First-principles data

AuAlS2 (P2/c), +0.75% [001] uniaxial strain / PET-OMat-S+D3(BJ) (machine-learned potential) / lowest optical phonon frequency at Γ (imaginary shown as negative): 44.44 cm⁻¹
SrRh2P2 (P3221) / PBEsol (remark: without LO-TO splitting) / highest optical phonon frequency at Γ: 460 cm⁻¹
NaK2I3 (C2/m) / rev-vdW-DF2 / computed band gap: 3.73 eV
MgSnO3 (Pnma) / PBEsol / lowest optical phonon frequency at Γ (imaginary shown as negative): -147.5 cm⁻¹ / orientationally averaged electronic relative permittivity εr,∞: 4.236 / static refractive index n(0) averaged over directions: 2.058
HfIrCu (Cmcm), -1.5% isotropic strain within the (010) plane / PBEsol / density of states within about 0.2 eV of the Fermi energy: 0.530 states/eV per atom / energy difference ΔE with respect to the unstrained lattice: 6.718 meV atom⁻¹ / average in-plane stress (tensile positive): -4.706 GPa
IrPt2Zn (P4/mmm) / r²SCAN / e-ph resistivity at 300 K (I ∥ ab): 12.50 uOhm cm / ρc (phonon-limited, 300 K): 12.47 uOhm cm / electron-phonon coupling parameter: 0.453 / electronic mean free path at T = 300 K: 6.777 nm
CsRbTl2Hg2S4 (P2), under biaxial strain of +1% in the (001) plane, other dimensions fixed / PBEsol / orientationally averaged electronic relative permittivity εr,∞: 5.199 / static refractive index n(0) averaged over directions: 2.280
AlSb (P63/mmc) / PBEsol+D3 / formation enthalpy: 0.00 eV atom⁻¹; vs experiment: AlSb (cubic, F-43m): formation enthalpy = -50.2 kJ/mol (298 K)
TiAuZnAl (Pmmm), on the lattice of TiAuZnGa / HSE06 (remark: without LO-TO splitting) / highest optical phonon frequency at Γ: 338 cm⁻¹
NbVRuC (P-6m2) / PET-OMAD-S (machine-learned potential) / elastic tensor component C44: 44.20 GPa / Poisson's ratio from the Hill-averaged bulk and shear moduli: 0.350 / aggregate compressional wave velocity VP: 6.457 km s⁻¹ / S-wave velocity of the polycrystalline material: 3.100 km s⁻¹ / Debye temperature from elastic constants: 449.3 K
VRuBi (F-43m) / r²SCAN / lowest optical phonon frequency at Γ (imaginary shown as negative): 168.7 cm⁻¹ / double refraction (ne − no): 0.000
Lu3ScC2F4 (Cm) / PBEsol / lowest optical phonon frequency at Γ (imaginary shown as negative): 99.62 cm⁻¹
Ca2ThTe3S (Amm2) / HSE06 / computed band gap: 1.95 eV
ZnAl2SnN4 (I-4) / r²SCAN / lowest optical phonon frequency at Γ (imaginary shown as negative): 173.6 cm⁻¹ / orientationally averaged electronic relative permittivity εr,∞: 5.284 / static refractive index n(0) averaged over directions: 2.299 / double refraction (ne − no): -0.016
Au4ZnGe2 (P4/mmm), on the lattice of Rh4ZnGe2 / vdW-DF3-opt2 / computed band gap: 0.00 eV
cubic KTaO3, +1% [110] uniaxial strain / PBEsol (remark: without LO-TO splitting) / highest optical phonon frequency at Γ: 533 cm⁻¹; vs experiment: unstrained KTaO3 (Pm-3m): highest zone-centre phonon = 546 cm⁻¹ (single crystal, 300 K, hyper-Raman scattering)
PrPdSn (P-62m) / SevenNet-l3i5 (machine-learned potential) / formation enthalpy: -0.91 eV atom⁻¹
RhPtNi2Cu4 (Fmm2) / AM05 / magnetic moment per atom: 0.19 μB/atom
BaGa2Sn3 (P6/mmm) / SevenNet-0 (machine-learned potential) / formation enthalpy: -0.32 eV atom⁻¹
Rh5Ni (P4/mmm), +2% uniaxial strain along [001] / PBEsol (remark: without LO-TO splitting) / highest optical phonon frequency at Γ: 246 cm⁻¹
CdBiS2I (C2/m) / LDA / orientationally averaged effective hole mass (harmonic average): 0.841 m₀
BaIrRhC2 (I-4m2) / PBEsol / ab-plane ρ × λ: 30.70 10⁻¹⁶ Ω m² / Poisson's ratio from the Hill-averaged bulk and shear moduli: 0.302 / aggregate compressional wave velocity VP: 4.741 km s⁻¹ / S-wave velocity of the polycrystalline material: 2.526 km s⁻¹ / Debye temperature from elastic constants: 335.5 K
CsAuTeSe2 (C2/c) / r2SCAN+D3(BJ)-ATM / V/N: 34.0 Å^3/atom
Ca2MgSbAs (Cmc21) / PBEsol / compression modulus: 43 GPa
NiGe (P4/nmm) / LAK / formation enthalpy: -0.05 eV atom⁻¹
NiSi2 (Pnnm) / TM / formation enthalpy: -0.31 eV atom⁻¹; vs experiment: NiSi2 (Fm-3m): formation enthalpy = -86.5 kJ/mol (298 K)
Cu4SnSb (R-3m) / PBEsol / Voigt–Reuss–Hill shear modulus: 10.44 GPa / E_VRH: 30.31 GPa / intraband plasma frequency ωp (E ∥ ab): 6.815 eV / bare c-axis plasma frequency ωp,c: 6.664 eV / ab-plane ρ × λ: 10.12 10⁻¹⁶ Ω m² / ρλ product along [001]: 9.921 10⁻¹⁶ Ω m²
La2CN2O2 (P-3m1) / CHGNet 0.3.0 (machine-learned potential) / V/N: 16.8 Å^3/atom
BaSrBiTaO6 (R3) / AM05 (remark: doubtful) / orientationally averaged effective hole mass (harmonic average): 0.538 m₀
HfSn4Se9Te (P3m1), on the lattice of HfPt4Se9Te / r2SCAN+rVV10 / average nearest-neighbor distance: 2.665 Å / mean distance between the tin site and the 6 closest atoms: 2.660 Å
Li2TiF6 (P-31m) / PBEsol / Voigt–Reuss–Hill shear modulus: 39.24 GPa / E_VRH: 97.04 GPa / elastic tensor component C11: 104.0 GPa / elastic tensor component C12: 30.48 GPa / elastic tensor component C13: 40.00 GPa
BeCd3S2Se2 (R3m) / r²SCAN (remark: without LO-TO splitting) / highest optical phonon frequency at Γ: 592 cm⁻¹